Simulation summary

formula	symmetry	system	expt.	functional	remark	cell volume per atom [Å³/atom]
intermetallic TiMoCoAl	Pmmm	+1.5% biaxial strain in the (010) plane	-	r2SCAN+rVV10	-	14.0
ruthenium silicide RuSi₂	Fm-3m	-	-	rVV10	-	15.7
MoN (molybdenum mononitride)	P6₃/mmc	-	MoN (P63mc): volume 10.01 Å³/atom (diffraction)	r²SCAN	-	10.0
ordered In₀.₅Ga₀.₅Se₀.₂₅Te₀.₇₅	Fmm2	-2.25% biaxial strain in the (001) plane	-	PBE	-	29.7
TaN	P63/mmc	-	volume 9.89 Å³/atom (diffraction)	LDA	-	10.2
magnesium manganese zinc oxide Mg₂MnZnO₄	P4mm	-	-	PBEsol	not the ground state	9.8
MgSnGe₂Sb₄	Cm	-1.5% uniaxial strain along [010]	-	LDA	-	24.8
ordered Sn₀.₂₅Ge₀.₂₅Si₀.₅O₂	P1	-1.5% biaxial strain in the (001) plane	-	PBE	-	16.9
gallium aluminum phosphide GaAl₂P₃	P3m1	-	-	PBE	-	20.9
intermetallic AuLi	P6₃/mmc	-	-	LDA	-	17.0
ordered Ge₀.₁₈₇₅Si₀.₈₁₂₅	Pm	-	-	PET-OMat-S (machine-learned potential)	-	20.9
Mg2CdO3	C2/m	-0.75% biaxial strain in the (100) plane	-	PET-OMAD-S (machine-learned potential)	-	10.6
ScN (scandium nitride)	Fm-3m	+1% uniaxial strain along [111]	unstrained ScN (Fm-3m): volume 10.94 Å³/atom (diffraction)	LDA	-	10.9
L10 NiCu	P4/mmm	-	-	LDA	-	10.5
intermetallic ZrVMn	Imma	+0.75% uniaxial strain along [010]	-	MACE-MPA-0 (machine-learned potential)	-	15.4
Ba₂Fe₂OS₂F₂	I4/mmm	-2.4% uniaxial strain along [001]	unstrained Ba2Fe2OS2F2 (I4/mmm): volume 18.03 Å³/atom (diffraction)	PBEsol	-	17.1
BaLa2Zr	P-6m2	-	-	PBEsol	-	33.3
HfTe5	Cmcm	+1% biaxial strain in the (010) plane	unstrained HfTe5 (Cmcm): volume 32.95 Å³/atom (diffraction)	PBE+D3(BJ)	-	32.2
intermetallic Au₃PdSn₄	P-3m1	-	-	PBEsol	-	21.6
Cd2SeSO8	Amm2	-	-	SevenNet-0 (machine-learned potential)	-	14.6
HfSSe	P2₁/m	-	-	LDA	-	22.1
orthorhombic ZnGeN2	Pna21	-	volume 11.40 Å³/atom (diffraction)	PBEsol	-	11.3
TaWSSe₃	P3m1	-	-	r2SCAN+rVV10	-	20.8
PbZrO3	P4mm	-	PbZrO3 (Pbam): volume 14.27 Å³/atom (100 K, diffraction)	LDA	-	14.1
MoAu7	Fm-3m	-	-	PET-OMat-S (machine-learned potential)	-	17.9
Li₂Co₃SbO₈	R-3m	-	-	PBEsol	-	9.7
HfRu5	F-43m	-	-	SevenNet-0 (machine-learned potential)	-	15.4
indium gallium arsenide In₅GaAs₆	P31m	-	-	PET-OMAD-S (machine-learned potential)	-	27.3
ordered Cd₀.₅Zn₀.₅S	P3m1	-2.4% uniaxial strain along [0001]	-	PBEsol	-	21.7
Co₂Si₅P₇	P2₁	-	-	PBE	-	15.5
scandium indium oxide ScIn₃O₆	R3	-1% uniaxial strain along [0001]	-	PBEsol	-	12.4
kesterite CZTS	-	-	volume 20.02 Å³/atom (293 K, diffraction)	MACE-MPA-0 (machine-learned potential)	-	20.4